We ran DFT (PBEsol) on Ni4 Pd3 (Imm2) (magnetic ordering: ferromagnetic) and found that its volume per atom is 12.3 A^3/atom.

We ran rVV10 on C24H18N6 (P-1) (at 1 GPa) and found that its volume per atom is 9.1 A^3/atom. Measurements on C24H18N6 (P-1) at ambient pressure find a volume of 10.20 Å³/atom (298 K, diffraction).

When SrCu4Sn2 (I4/mcm) (-1.2% biaxial strain in the (001) plane) is calculated with HSE06 hybrid DFT, the volume per atom is 18.6 A^3/atom.

When SnHfBr6 (C2/m) is calculated with PET-OMat-S+D3(BJ) (machine-learned potential), the volume per atom is 32.8 A^3/atom.

We ran DFT (PBEsol) on In1 La2 O6 Sc1 (P21/c) (at 9 GPa) and found that its volume per atom is 12.8 A^3/atom.

We ran HSE06 hybrid DFT on Al1 N4 Sc2 Y1 (P4mm) and found that its volume per atom is 11.7 A^3/atom.

We ran WC on Ca1 Fe1 Ni1 Si2 (I-4m2) and found that its volume per atom is 14.8 A^3/atom.

We ran MACE-MPA-0 (machine-learned potential) on Ge2 Si7 Sn5 (R3m) (at 3 GPa) and found that its volume per atom is 24.8 A^3/atom.

We ran HSE06+D3 on C22H17N (C2) (at 2 GPa) and found that its volume per atom is 8.5 A^3/atom. In experiments on C22H17N (C2) at ambient pressure, the volume is 9.67 Å³/atom (133 K, diffraction).

When Co3 Ga2 Nb4 Ni3 (Pm) is calculated with r2SCAN meta-GGA, the volume per atom is 13.1 A^3/atom.

We ran MACE-MPA-0 (machine-learned potential) on Cu1 Ga1 Pt1 Zn1 (F-43m) and found that its volume per atom is 14.1 A^3/atom.

When B1 Ga3 N2 P2 (P3m1) (at 3 GPa) is calculated with DFT (PBEsol), the volume per atom is 13.7 A^3/atom.

When Ag3 Co4 Ni1 (R-3m) is calculated with r2SCAN meta-GGA, the volume per atom is 13.4 A^3/atom.

We ran MACE-MPA-0 (machine-learned potential) on C2 Ge1 Nb1 (P3m1) ((0001) plane strained biaxially by +2%) and found that its volume per atom is 13.5 A^3/atom.

When Fe1 Zn6 (Fm-3m) (without spin polarization) is calculated with MS2, the volume per atom is 13.9 A^3/atom.

We ran rVV10 on C12H12Br2Cl2AgN2 (P-1) and found that its volume per atom is 12.3 A^3/atom.

We ran PET-OMat-S (machine-learned potential) on Ga2Sn4BiAs (P1) and found that its volume per atom is 32.8 A^3/atom.

We ran DFT (PBEsol) on Al4 Au2 Ca2 Pd1 Pt1 (Amm2) and found that its volume per atom is 19.3 A^3/atom.

When Fe4 Mn1 Pd4 Pt3 (Pmmm) is calculated with PET-OMat-S (machine-learned potential) (remark: not the ground state), the volume per atom is 14.4 A^3/atom.

When ordered Ta1.5Nb0.5Mo (I4/mmm) ((001) plane strained biaxially by +0.5%) is calculated with SG4, the volume per atom is 16.9 A^3/atom.

We ran r2SCAN meta-GGA on Au1 Sb1 Sn1 (P4222) and found that its volume per atom is 26.0 A^3/atom.

We ran rev-vdW-DF2 on Hf1 S2 Se4 Zr2 (P3m1) ((0001) plane strained biaxially by +1.5%) and found that its volume per atom is 24.7 A^3/atom.

When B3 Ru2 (P63/mmc) (at 15 GPa) is calculated with PET-MAD-S 1.6 (machine-learned potential), the volume per atom is 9.0 A^3/atom. In experiments on B3 Ru2 (P63/mmc) at ambient pressure, the volume is 9.36 Å³/atom (diffraction).

When VCr4Mo2 (R-3m) is calculated with SG4, the volume per atom is 12.7 A^3/atom.

When Cr2PdB2 (Immm) is calculated with MACE-MPA-0 (machine-learned potential) (remark: not the ground state), the volume per atom is 10.0 A^3/atom.

We ran DFT (PBEsol) on rock-salt RbF (Fm-3m) (ε_[001] = +2%, uniaxial) and found that its volume per atom is 22.3 A^3/atom. In experiments on unstrained RbF (Fm-3m), the volume is 22.43 Å³/atom (diffraction).

When Ir10 Ta1 V1 (Imm2) ((001) plane strained biaxially by +3.6%) is calculated with DFT (PBEsol), the volume per atom is 14.8 A^3/atom.

When Ag1 Cl1 Sr1 Te1 (P4/nmm) is calculated with PBEsol+D3(BJ), the volume per atom is 24.1 A^3/atom.

We ran r2SCAN meta-GGA on Pt1 Ru7 (P4/mmm) and found that its volume per atom is 13.8 A^3/atom.

We ran DFT (PBEsol) on Mg3 O8 P2 (Cmce) ((001) plane strained biaxially by -1%) and found that its volume per atom is 9.7 A^3/atom. As measured, unstrained Mg3 O8 P2 (P21/c) has a volume of 10.99 Å³/atom (diffraction).

When Cd1 Cu2 Se3 Sn1 Te1 (Cm) is calculated with DFT (PBEsol), the volume per atom is 25.3 A^3/atom.

We ran PET-OMat-S (machine-learned potential) on Fe2 In3 (P-3m1) and found that its volume per atom is 19.4 A^3/atom.